First-principles data

PBEsol predicts that the Hf4C3N(11-20) surface (space group No. 166) (film thickness 4.9 Å) has a work function of 3.6 eV. rev-vdW-DF2 gives the rock-salt ScN(001) surface (film thickness 13.5 Å) a work function of 3.9 eV. LDA gives a sheet of TiOBr (space group Pmmn) (1 layer) a work function of 5.2 eV. PBEsol predicts that the (100) surface of Co2NiSi6 (space group I4/mmm) (5.6 Å film) has a work function of 4.8 eV. PBE predicts that the RuAl2(110) surface (space group No. 139) (film thickness 17.8 Å) has a work function of 4.4 eV. PBE gives the D022 VAl3(100) surface (space group No. 139) (film thickness 3.8 Å) a work function of 4.3 eV. WC predicts that the IrNiGeSi(100) surface (space group No. 31) (film thickness 7.1 Å) has a work function of 4.8 eV. r²SCAN predicts that a neutral W(Te) center (site 3 of 6) in a sheet of WMo3Se2Te6 (24 atoms per supercell) (remark: doubtful) has a work function of 4.9 eV. PW91 predicts that the Nb(311) surface (film thickness 4.5 Å) has a work function of 3.7 eV. As measured, it has a work function of 4.29 eV ((311) face). LDA predicts that the (100) surface of TiAl4 (space group C2/m) (7.2 Å film) has a work function of 4.6 eV. r²SCAN gives the Ni2MnGa(100) surface (space group No. 139) (film thickness 7.5 Å) a work function of 4.5 eV. PBE gives the (111) surface of Ni (space group Fm-3m) (18.0 Å film) a work function of 5.1 eV. Experimentally, the (111) surface of Ni (Fm-3m) has a work function of 5.35 eV (fcc, (111) face).